First-principles data

At the LAK level, the Mg-Sc-Sn compound Mg2ScSn (space group #123) (under 6 GPa pressure) shows a mean atomic volume of 20.3 A^3/atom.

At the DFT (PBEsol) level, HgIn4Sb4S (space group #160) (uniaxial [1-100] strain of +2%) shows a mean atomic volume of 33.2 A^3/atom.

According to r2SCANh, Ag2ScGaSSe3 (space group #1) has a mean atomic volume of 25.3 A^3/atom.

According to vdW-DF-C09, layered alpha-LiAlO2 has a mean atomic volume of 8.2 A^3/atom. Experiment gives LiAlO2 (P41212) a volume of 10.43 Å³/atom (345 K, diffraction).